DFT results

Crystal	Symmetry	Case	experimental value	Theory	Remark	Result
olivine-type CaCoGeO4	-	-	-	Meep, on r²SCAN+U with the gap of HSE06	-	extinction ratio of the wire grid at 193 nm 9.5 dB; pass-axis transmittance of the wire grid at 193 nm 57 %
Ca2CuFeO3Se	P4/nmm	-	-	r2SCAN	-	heat of formation -2.07 eV per atom
Mo	Im-3m	-	bulk modulus 261.2 GPa (bcc, polycrystal, 293 K)	r2SCAN	-	compression modulus 273 GPa
CaPb3Te4	R-3m	temperature: 600, bands: hse06, carriers: holes, doping: 19	-	perturbation theory (r²SCAN)	-	ion-clamped dielectric constant passed to AMSET 14.3
LaIr3	R-3m	-	-	r²SCAN+rVV10, with independent particles	-	film extinction coefficient at 193 nm 2.13; 193 nm refractive index (RI) of the film 1.50; thickness giving an optical density (OD) of 3 at a wavelength of 193 nm 51 nm
Ba2BiInSe5	Cmc2_1	-	volume 30.29 Å³/atom (293 K, diffraction)	HSE06	-	volume per atom 31.0 Å3/atom
Zr9Mo4B	P63/mmc	-	-	r2SCAN	-	G 48 GPa; Young's modulus E 128 GPa
Pb4Zr3TeO13	R3m	(0001) face	-	r²SCAN+rVV10	may be polar	specific surface energy 1.06 J/m^2
In5Te6	C2/m	(110) face	-	r²SCAN+rVV10	-	specific surface energy 0.40 J/m^2
LuPtF7	P21/c	-	-	r2SCAN	-	theoretical density 6.88 g/cm³; E_hull (compound itself excluded from the hull) -54 meV per atom; E_coh 4.60 eV per atom
ZrVO4	I4_1/a	-	-	r2SCAN	-	maximum local moment m_max 0.74 μB; μ0M 0.18 T; energy advantage of parallel spin alignment over the best alternative arrangement 2 meV per magnetic atom
Cd3Te2S	Cc	(010) surface	-	r²SCAN+rVV10	-	specific surface energy 0.42 J/m^2
forsterite (Mg2SiO4)	Pnma	-	shear modulus 81.3 GPa (olivine, 300 K), Young's modulus 201 GPa (orthorhombic, polycrystal, 293 K, isotropic average from single-crystal data)	r2SCAN	-	G 84 GPa; Young's modulus E 208 GPa
TlTiSbO6	P312	-	-	HSE06	-	calculated direct band gap 3.34 eV; calculated E_gap with SO coupling 3.05 eV; theoretical density 7.13 g/cm³; E_hull (compound itself excluded from the hull) 31 meV per atom
Ag2GaAlTe4	I-4	-	-	phonons at Γ and the response to a field (r²SCAN+rVV10)	-	static relative permittivity supplied to AMSET 10.6; effective PO phonon energy ħω_PO 25 meV
Ba4ZrO6	R-3c	(12-32) surface	-	r2SCAN	-	specific surface energy 0.75 J/m^2
NbAs3O8	Pc	-	-	r²SCAN+rVV10	-	heat of formation -1.73 eV per atom
BaPd3Au2	P6/mmm	-	-	r2SCAN	-	heat of formation -0.51 eV per atom
luzonite-type In0.25Ga0.75P	-	-	-	r²SCANh	-	net magnetization 0.00 Bohr magnetons per atom
Sr3Rh2O7	Ccce	-	-	r2SCAN	-	G 52 GPa; Young's modulus E 140 GPa
SrZr(BO3)2	R-3	temperature: 300, mass of: Sr, mass: 40.1	-	Boltzmann equation in r²SCAN, with Sr's mass set to 40.1	-	relative coherence contribution to the lattice thermal conductivity at 300 K (BTE, r2SCAN, one element's mass changed) 6.72 %; r2SCAN BTE 4ph share of heat-carrying phonon scattering at T = 300 K with mass substitution on one element 9.2 %; κ-weighted median phonon MFP at 300 K with mass substitution on one element (Boltzmann transport, r2SCAN meta-GGA) 13.5 nm; κL along a at 300 K (BTE, r2SCAN, one element's mass modified) 6.08 W m-1 K-1; b-axis lattice thermal conductivity at 300 K (BTE, r2SCAN) with the atomic mass of one element changed 6.08 W m-1 K-1; κL along c at 300 K (r2SCAN BTE, mass of one atomic species changed) 3.59 W m-1 K-1
Sc4SiSe3	I4/mmm	-	-	r2SCAN	-	G 56 GPa; Young's modulus E 138 GPa
Ti3GaN	Cmcm	(010) surface	-	r2SCAN	-	specific surface energy 2.42 J/m^2
Ti5Ga3B	P6_3/mcm	(10-12) face	-	r2SCAN	-	specific surface energy 2.07 J/m^2
Ca2CoO3	Immm	-	-	r²SCAN+rVV10	the magnetic order is undecided	maximum local moment m_max 0.88 μB; μ0M 0.16 T; energy advantage of parallel spin alignment over the best alternative arrangement 1 meV per magnetic atom
ordered ZnTe0.5S0.5	I-42d	temperature: 600, bands: hse06, carriers: holes, doping: 19	-	derived from AMSET without the carriers' screening of phonons (r²SCAN's bands fitted to HSE06's, with spin-orbit coupling), and from the phonons' Boltzmann equation (r²SCAN)	-	p-type zT_max at 600 K with κ_lat extrapolated from 300 K 0.082
ScCrO4	Cmm2	-	-	r²SCAN+U	-	net magnetization 0.17 Bohr magnetons per atom
Sr2Mn2O5	Pbam	(130) face	-	r2SCAN	-	specific surface energy 1.12 J/m^2
La3Au3Bi4	I-43d	-	-	r²SCAN+rVV10	-	heat of formation -0.95 eV per atom
Ir4Cu2B3	Amm2	-	-	the Boltzmann equation for a metal (r²SCAN, scaled by Ziman's formula, with PBEsol's spin-orbit correction)	-	Ziman resistivity ρe-ph at T = 77 K (r²SCAN plus SOC correction, if any) 1.44 micro-ohm cm
double perovskite Sr2ScNbO6	P2_1/c	-	-	r2SCAN	-	heat of formation -3.42 eV per atom
Li2MnSnSe4	Pc	-	Li2MnSnSe4 (orthorhombic): band gap 2.03 eV	HSE06	-	calculated band gap 2.58 eV